Calculated properties

Co2IrMo4Rh (space group P4/nmm), (2+2) SL; hybrid DFT (HSE06); mean atomic volume: 13.5 Å^3/atom
AuCs2CuSeTe (space group C2/m), (2+2) SL; DFT (PBEsol); mean atomic volume: 39.2 Å^3/atom
ordered CuCNSe0.5S0.5 (space group P3m1), (2+2) SL; hybrid DFT (HSE06); mean atomic volume: 19.2 Å^3/atom
D03 triiron aluminide; DFT (PBEsol); mean atomic volume: 11.3 Å^3/atom
ordered ReSTe0.5Se0.5 (space group P-4m2), (2+2) SL; DFT (r2SCAN); mean atomic volume: 20.4 Å^3/atom
CuIrNbRu (space group Pmmm); DFT (PBEsol); mean atomic volume: 14.0 Å^3/atom
Ti4Ag (space group I4/mmm); hybrid DFT (HSE06); mean atomic volume: 17.2 Å^3/atom
C2GaGeMn2Zr2 (space group P-6m2), (1+1) SL; PET-OMat-S (machine-learned potential); mean atomic volume: 13.9 Å^3/atom
PtY3Zn2 (space group P4/mmm); PET-OMat-S (machine-learned potential); mean atomic volume: 22.3 Å^3/atom
B2CrV (space group C2/m), (4+4) SL; PET-OMat-S (machine-learned potential); mean atomic volume: 8.7 Å^3/atom
NiAs-type AlP (space group P63/mmc); hybrid DFT (HSE06); mean atomic volume: 15.9 Å^3/atom
GdKSe2 (space group R-3m); SevenNet-0 (machine-learned potential); mean atomic volume: 30.4 Å^3/atom
ordered InAs0.5P0.5 (space group P4/mmm), (3+3) SL; DFT (r2SCAN); mean atomic volume: 21.9 Å^3/atom
MoWRhCo (space group Pmmm), 2 + 2 superlattice; hybrid DFT (HSE06); mean atomic volume: 13.5 Å^3/atom
AuY2Zn (space group Pmma); MACE-MPA-0 (machine-learned potential); mean atomic volume: 23.3 Å^3/atom
ordered Sr0.5Ca0.5Mg2InO (space group P4/mmm), (2+2) SL; MACE-MPA-0 (machine-learned potential); mean atomic volume: 20.1 Å^3/atom
Co4CuMnSn2 (space group P4/mmm), (1+1) SL; DFT (PBEsol); mean atomic volume: 12.7 Å^3/atom
CdPbZr6 (space group P4/nmm), (2+2) SL; PET-MAD-S 1.6 (machine-learned potential); mean atomic volume: 22.6 Å^3/atom
Mn2FeCo (space group C2/m), 2 + 2 superlattice; DFT (r2SCAN); mean atomic volume: 10.2 Å^3/atom
NbMoAs2 (space group Pc), 2 + 2 superlattice; DFT (PBEsol); mean atomic volume: 16.5 Å^3/atom
ordered Ti3Te0.5S0.5 (space group C2/m), (2+2) SL; DFT (PBEsol); mean atomic volume: 16.2 Å^3/atom
Nb2Al3Pt3 (space group Pmmn), 2 + 2 superlattice; DFT (PBEsol); mean atomic volume: 15.5 Å^3/atom
Co4NiPt (space group P6/mmm); PET-OMat-S (machine-learned potential); mean atomic volume: 11.9 Å^3/atom
calcium dichloride (space group P4_2/mnm); SevenNet-l3i5 (machine-learned potential); mean atomic volume: 29.3 Å^3/atom [expt.: CaCl2 (Pnnm): volume 28.09 Å³/atom (diffraction)]